First-principles data

crystal; space group; case; theory; remark; result; expt.
Te11Se; C2; -1% biaxial strain in the (001) plane; DFT (PBEsol); -; mean in-plane stress, positive in tension -0.554 GPa; -
body-centered cubic Li; -; -; DFT (PBE); -; "density of states within about 0.2 eV of the Fermi level 0.480 states/eV per atom; mean Fermi velocity 8.394 10⁵ m/s; shear modulus (Hill average) 4.32 GPa; Young's modulus (Hill average) 11.75 GPa; elastic constant C11 15.09 GPa; elastic constant C12 13.57 GPa"; shear modulus 4.22 GPa, Young's modulus 11.8 GPa, C11 13.5 GPa (bcc, 298 K), C12 11.44 GPa (bcc, single crystal, 298 K)
Al8P7As; Cm; -; GFN1-xTB (tight binding); -; lowest optical phonon at the zone centre (negative if imaginary) 79.79 cm⁻¹; -
NbHfN2; P4/mmm; under uniaxial strain of +1% in the [100] direction; DFT (PBEsol); -; "density of states within about 0.2 eV of the Fermi level 0.426 states/eV per atom; uniaxial stress, positive in tension 2.736 GPa"; -
AuBa2SbS4; Pmmm; pressure: 1.5 GPa; PBE+D3(BJ); doubtful; density of states within about 0.2 eV of the Fermi level 0.308 states/eV per atom; -
ZnSnTe2; -; isolated sheet, -1.5% in-plane biaxial strain; HSE06@PBE; -; calculated smallest direct gap 1.889 eV; -
Al2PSb; P3m1; under uniaxial strain of -3% in the [11-20] direction; PBE+D4; doubtful: the gap is so narrow that the bands may be crossed or inverted; calculated smallest direct gap 0.103 eV; -
chalcopyrite InAgSe2; -; -; DFT (PBE); -; volume 29.0 Å³/atom; volume 27.00 Å³/atom (diffraction)
TiMg2GeO6; R3; -; B3LYP+D3(BJ); -; calculated smallest direct gap 5.160 eV; -
AlGaCu; Fmmm; -; r2SCAN+rVV10; doubtful: it includes the strain energy of another functional's geometry; formation energy -0.08 eV/atom; -
hexagonal Cu5Gd; -; -1% (0001) biaxial strain; DFT (PBEsol); -; volume 14.3 Å³/atom; unstrained Cu5Gd (P6/mmm): volume 14.96 Å³/atom (diffraction)
Bi3Se4; R-3m; under uniaxial strain of +1.6% in the [1-100] direction; r2SCAN+rVV10; -; "density of states within about 0.2 eV of the Fermi level 0.357 states/eV per atom; uniaxial stress, positive in tension -0.030 GPa"; -
GaAsP2Se6; R3; -; rVV10; -; bulk modulus 24 GPa; -
SiGe5N8; Pm; +1.5% (001) biaxial strain; DFT (PBEsol); -; calculated smallest direct gap 2.347 eV; -
ilmenite-type MgGeO3; -; -; DFT (PBE); -; "shear modulus (Hill average) 92.21 GPa; Young's modulus (Hill average) 232.9 GPa; elastic constant C11 333.9 GPa; elastic constant C12 127.5 GPa; elastic constant C13 73.13 GPa"; -
IrRu; R-3m; -; DFT (PBE); -; "resistivity times mean free path, ρλ (in the basal plane) 3.861 10⁻¹⁶ Ω m²; resistivity times mean free path, ρλ (along c) 4.279 10⁻¹⁶ Ω m²"; -
low cristobalite (SiO2); -; -; DFT (PBEsol); -; "density 2.238 g/cm³; mean distance to the nearest neighbour 1.616 Å; lattice constant a 5.037 Å; lattice constant c 7.029 Å; shortest distance from Si to another atom 1.616 Å"; density 2.26 g/cm³ (cristobalite, X-ray density, phase in fly ash sintered at 1200 C, X-ray diffraction), a = 4.97, c = 6.93 Å (α-cristobalite, 298 K)
NiPd; Pm-3m; -; revPBE; -; net magnetic moment 0.54 μB/atom; -
Ga2CdS4; Fd-3m; same cell size and shape as CdIn2S4; DFT (PBEsol); -; calculated band gap 0.53 eV; unstrained Ga2CdS4 (I-4): band gap 3.44 eV (single crystal, photoelectric measurements)
SrBaSb4O12; P2/m; [100] axis strained by +2.25%, remaining dimensions unchanged; DFT (PBEsol); -; calculated smallest direct gap 2.763 eV; -
NbTaHf2C4; C2/m; -; r2SCAN meta-GGA; -; density of states within about 0.2 eV of the Fermi level 0.283 states/eV per atom; -
GeBi2Te4; -; sheet, -1.6% biaxial strain in its plane; MACE-MPA-0 (machine-learned potential); -; "energy relative to the unstrained cell 3.363 meV/atom; mean in-plane stress, positive in tension -1.458 N/m"; -
TaRuBa2O6; P4/mmm; -; DFT (PBE); -; "density of states within about 0.2 eV of the Fermi level 0.290 states/eV per atom; spin polarisation near the Fermi level -37.70 %; largest spin moment on one atom 0.766 μB"; -
Ga3AlP3N; R3m; -; GFN1-xTB (tight binding); -; bulk modulus 72 GPa; -
corundum-type Ti2O3; R-3c; -; DFT (PBEsol); -; "density 4.679 g/cm³; mean distance to the nearest neighbour 2.000 Å; lattice constant a 5.045 Å; lattice constant c 13.89 Å; mean distance from the Ti site to its 6 nearest neighbours 2.029 Å"; density 4.56 g/cm³, a = 5.155, c = 13.61 Å (corundum)
γ-CuTi; P4/nmm; -; PET-OMat-S (machine-learned potential); -; volume 14.3 Å³/atom; volume 14.22 Å³/atom (diffraction)
BiSbSe3; -; isolated sheet, +1.5% in-plane biaxial strain; DFT (PBEsol); -; "hole mass (harmonic mean over directions) 0.900 m_e; energy relative to the unstrained cell 3.353 meV/atom; mean in-plane stress, positive in tension 1.262 N/m"; -
W2GeSi3; Cmmm; pressure: 7.5 GPa; r2SCAN meta-GGA; -; density of states within about 0.4 eV of the Fermi level 0.112 states/eV per atom; -
cubic spinel Zn2GeO4; Fd-3m; -; DFT (PBE); -; volume 10.8 Å³/atom; Zn2GeO4 (R-3): volume 13.41 Å³/atom (diffraction)
In7P5As2; Imm2; Imm2 chemical order, 43% hetero-pairs; DFT (PBEsol); -; volume 26.2 Å³/atom; -
RbCsGeI6; F-43m; -; DFT (PBE); -; bulk modulus 9 GPa; -
SrLi4P2; R-3m; -; DFT (PBEsol); -; formation energy -0.85 eV/atom; -